Na2LiSbSe4 (I-4) / WC (remark: doubtful: it includes the strain energy of another functional's geometry) / energy of formation -0.72 eV/atom
BaTaCoO6 (P312) / PBEsol / lowest optical phonon at the zone centre (negative if imaginary) 58.03 cm⁻¹
Pt3AgAu (Cm), R3m ordered phase / N12 (remark: doubtful: it includes the strain energy of another functional's geometry) / energy relative to the Cm order 11.09 meV/atom
NiWO4 (P2/c), moments alternating up-down-up-down / HSEsol / net moment 0.00 μB/atom
Ta4RhSn (I422) / LDA / volume 17.5 Å³/atom
C18H12N2O2 (C2), 6 GPa / PET-OMat-S+D3(BJ) (machine-learned potential) / lowest optical phonon at the zone centre (negative if imaginary) 91.78 cm⁻¹
Ca2HfSnPN3 (Pm) / PBEsol / energy of formation -0.89 eV/atom
BaGe4O9 (P321), -1.6% biaxial strain in the (11-20) plane / SG4 / calculated band gap 3.41 eV
Sn2CrTe6 (C2/m) / MS-B86bl / net moment 0.29 μB/atom
Au3AsSeS2 (Cm) / r²SCAN (remark: doubtful: it includes the strain energy of another functional's geometry) / energy of formation -0.03 eV/atom
MnAl (P4/mmm) / PBEsol / density of states within about 0.2 eV of the Fermi level 0.539 states/eV per atom / mean Fermi velocity 4.686 10⁵ m/s / spin polarisation near the Fermi level -39.31 % / largest spin moment on one atom 2.269 μB; vs experiment: MnAl (τ, P4/mmm): ordered moment = 1.94 μB (for Mn)
CoCrF6 (R-3) / PBEsol / density of states within about 0.2 eV of the Fermi level 0.740 states/eV per atom / spin polarisation near the Fermi level -100 % / largest spin moment on one atom 2.867 μB
BaAgPb6 (P4/mmm) / PBEsol / volume 32.5 Å³/atom
InSnBi (I4mm) / HSE06 / calculated band gap 0.00 eV
C14H10N4O4 (P-1), -1.6% uniaxial strain along [100] / PET-MAD-S 1.6+D3(BJ) (machine-learned potential) / volume 10.2 Å³/atom; vs experiment: unstrained C14H10N4O4 (P-1): volume = 10.53 Å³/atom (298 K, diffraction)
MgTaIr2 (P4/mmm) / r²SCAN / energy of formation -0.60 eV/atom